Calculated properties

PBEsol predicts that La6Cu3Ni [Amm2] has an atomic volume of 25 A^3/atom.
PBEsol gives hexagonal NSiTi2 [P6_3/mmc, No. 194] a resistivity ρ at 300 K of 12 micro-ohm cm.
SOGGA11 gives Ga3AlNSbAs2 [Pm] a mean density of states in a window of roughly ±0.4 eV centred on E_F of 0.172 states/eV per atom and an alloy formation enthalpy from the Pm parent compounds Ga3AlNAs3 and Ga3AlNSb3 of 26.35 meV/atom.
HISS gives triclinic CaGe2O5 a calculated E_gap of 6.0 eV.
LDA gives monoclinic BrClS2Sn3 [Cm, No. 8] (remark: doubtful: it relaxed to a cell whose proportions differ from the given one's by over 8%) a lowest Γ-point phonon frequency excluding acoustic modes (imaginary reported as negative) of 48.53 cm⁻¹.
r2SCAN+D3(BJ) gives rhombohedral Br2Sr2Te [R-3m, No. 166] an E_f of -2.4 eV per atom.
PET-MAD-S 1.6 (machine-learned potential) gives tetragonal aluminum nitride AlN [P4_2/mnm, No. 136] (+1.5% uniaxial strain along [110]) an atomic volume of 11 A^3/atom. Experiment gives unstrained AlN (P63mc) a volume of 10.43 Å³/atom (diffraction).
r²SCAN predicts that V2MoRu [Fm-3m] (remark: without LO-TO splitting) has a highest phonon wavenumber at q = 0 (without LO–TO splitting) of 259 cm⁻¹.
HSE06 gives Ag2SiSe3 [C2/c] (on the lattice of Ag2SiS3) a mean nearest-neighbor separation of 2.401 Å and a d_avg (Se site to first-shell neighbours) of 2.521 Å.
TASK predicts that monoclinic Au2GeO3 [Cc, No. 9] has an electron band mass of 0.53 m₀.
LDA (VWN) predicts that SrGeF6 [R-3] has a calculated E_gap of 6.1 eV.
HSE06 predicts that MoRh6Sn [P4/mmm] has a mean density of states in a window of roughly ±0.2 eV centred on E_F of 0.456 states/eV per atom.